Computed values

spinel trizirconium tetranitride was studied in PBE0, where its volume equals 13 Å3/atom. Measurements on Zr3N4 (I-43d) find a volume of 10.94 Å³/atom (diffraction). Within PBEsol, LuPd2Ag (space group P4/mmm) is found to have a formation energy from the elements of -0.7 eV per atom. V₂Co₃Al (space group P4/mmm, no. 123) was studied in WC (remark: doubtful: it includes the strain energy of another functional's geometry), where its formation energy from the elements equals -0.3 eV per atom. Co4ZrTaSi4 (space group Cmmm) (+1.6% biaxial strain in the (001) plane, other dimensions held) was studied in r2SCAN+SOC, where its electronic density of states near the Fermi level (within about 0.2 eV) equals 0.427 states/eV per atom, its strain-induced change in total energy equals 10.47 meV atom⁻¹ and its average of the two in-plane principal stresses (tension taken as positive) equals 7.845 GPa. In₃AlAsP₃ (space group Pmm2, no. 25) was studied in HSE06, where its theoretical band gap E_g equals 1.7 eV. Within r2SCAN, MgCdZn₅O₇ (space group R3m, no. 160) is found to have a theoretical direct gap E_g,dir of 0.859 eV. Within PBEsol, Cu₂SiSe₃ (space group Cc, no. 9) (remark: without LO-TO splitting) is found to have a maximum zone-center phonon frequency (no LO-TO splitting) of 418 cm-1. TaCo₂Ga (space group Fm3̄m, no. 225) (-1.2% biaxial strain in the (001) plane) was studied in r2SCAN, where its electronic density of states near the Fermi level (within about 0.2 eV) equals 0.195 states/eV per atom, its Fermi velocity averaged over the Fermi surface equals 4.985 10⁵ m/s, its electron spin polarization in an energy window around E_F equals 99.69 %, its largest on-site spin moment equals 1.144 Bohr magnetons, its strain-induced change in total energy equals 3.557 meV atom⁻¹ and its average of the two in-plane principal stresses (tension taken as positive) equals -3.568 GPa. TiGaSi (space group Cmcm, no. 63) was studied in HSE06, where its formation energy from the elements equals -0.5 eV per atom. ordered ZnS₀.₅Te₀.₅ (space group P3m1, no. 156) was studied in r2SCAN, where its theoretical band gap E_g equals 0.7 eV. Measurements on ZnS0.5Te0.5 (alloy) find a band gap of 2.36 eV. platinum (Pt) (+1.5% biaxial strain in the (111) plane) was studied in r2SCAN+SOC, where its (ρλ)_ab equals 4.735 10⁻¹⁶ Ω m², its ρλ product along [001] equals 3.917 10⁻¹⁶ Ω m², its strain-induced change in total energy equals 5.914 meV atom⁻¹ and its average of the two in-plane principal stresses (tension taken as positive) equals 4.137 GPa. K₂SnPbF₆ (space group Pm, no. 6) was studied in r2SCAN, where its theoretical band gap E_g equals 3.9 eV.